| Compound | Symmetry | System | Theory | Remark | Result | measured |
|---|---|---|---|---|---|---|
| tetragonal Sc₂S | I4/mmm | - | HSE | - | density of states within about 0.2 eV of the Fermi level 0.571 states/eV per atom | - |
| orthorhombic Ni₆VTa | Cmmm | +2% uniaxial strain parallel to [100] | HISS | - | calculated band gap 0.0 eV | - |
| CoWP2 | P63/mmc | - | LDA | - | formation energy -0.7 eV/atom | - |
| cubic AuNa₃O | Pm-3m | +1% (001) biaxial strain | r²SCAN | - | volume 19 Å³/atom | - |
| orthorhombic Sn₂Au₂CuAg₃ | Amm2 | at the lattice parameters of Ag₃CuNi₂Sn₂ | HSEsol | - | density of states within about 0.2 eV of the Fermi level 0.204 states/eV per atom | - |
| hexagonal V₂RuTa₃N₆ | P-6 | - | LDA | - | volume 10 Å³/atom | - |
| monoclinic ordered Ba₂Mg₀.₅Zn₁.₅Al | Cm | - | GGA-PBEsol | - | formation energy -0.2 eV/atom | - |
| orthorhombic NbAgSe₃ | Cmcm | - | PET-OMat-S (machine-learned potential) | - | shear modulus (Hill average) 24.57 GPa; Young's modulus (Hill average) 65.32 GPa; Poisson's ratio (Hill average) 0.330; longitudinal speed of sound in a polycrystal 3.799 km/s; transverse speed of sound in a polycrystal 1.915 km/s; elastic Debye temperature 229.2 K | - |
| trigonal Ge₃S₄Se₂ | P3m1 | - | rVV10 | - | density of states within about 0.2 eV of the Fermi level 0.202 states/eV per atom; shear modulus (Hill average) 17.52 GPa; Young's modulus (Hill average) 45.79 GPa; elastic constant C11 110.4 GPa; elastic constant C12 48.14 GPa; elastic constant C13 18.58 GPa | - |
| orthorhombic ordered K₀.₅Rb₁.₅Sr₂BiAs | Imm2 | - | r²SCAN+SOC | - | volume 44 Å³/atom | - |
| PbGe8Si3 | P3m1 | at 1 GPa | PET-OMAD-S (machine-learned potential) | without LO-TO splitting | highest zone-center phonon 384 cm-1 | - |
| BaSrTiSe4 | P21/m | - | AM05 | - | calculated band gap 1.7 eV | - |
| trigonal IrLiRb₂Br₆ | P-3m1 | - | r²SCAN | - | lattice constant a 7.396 Å; lattice constant c 6.442 Å; density 4.622 g/cm³; mean distance to the nearest neighbour 2.748 Å; mean distance from Br to its 2 nearest neighbours 2.603 Å | - |
| orthorhombic perovskite ScYO₃ | - | - | SCAN+rVV10 | - | calculated band gap 5.1 eV | ScYO3 (phase not stated): band gap 5.8 eV (film, co-sputtered on Ge) |
| LiO | P42/mnm | -1% biaxial strain in the (001) plane | PBEsol+D3(BJ) | doubtful: it relaxed to a cell whose proportions differ from the given one's by over 8% | energy relative to the unstrained cell 0.225 meV/atom; mean in-plane stress, positive in tension -0.499 GPa | - |
| α-GeTe | R3m | +1% uniaxial strain along [1-100] | LDA | - | volume 26 Å³/atom | unstrained GeTe (Fm-3m): volume 26.81 Å³/atom (diffraction) |
| trigonal TaVCSe₂ | P3m1 | -0.75% (11-20) biaxial strain | HSE06+D3(BJ) | - | lowest optical phonon at the zone centre (negative if imaginary) 118.8 cm⁻¹ | - |
| hexagonal Zn₃Pt₂Sc | P6/mmm | +1% (0001) biaxial strain | HSE | - | calculated band gap 0.0 eV | - |
| tetragonal In₂Ni₄Au₂BC | I4/mmm | - | r²SCAN+rVV10 | - | volume 13 Å³/atom | - |
| orthorhombic RhAl₂ | Pmmm | - | HSE | - | volume 14 Å³/atom | - |
| half-Heusler IrHfAs | - | - | SCAN+rVV10 | - | volume 18 Å³/atom | - |
| tetragonal CdAgAsO₄ | I-4 | at the lattice parameters of AgZnAsO₄ | HSE | - | mean distance to the nearest neighbour 1.855 Å; mean distance from the Cd site to its 4 nearest neighbours 2.158 Å | - |
| cubic RuMo₃ | Pm-3n | - | LDA | - | volume 15 Å³/atom | - |
| rhombohedral AuCNS | R3m | - | PET-MAD-S 1.6 (machine-learned potential) | - | volume 21 Å³/atom | - |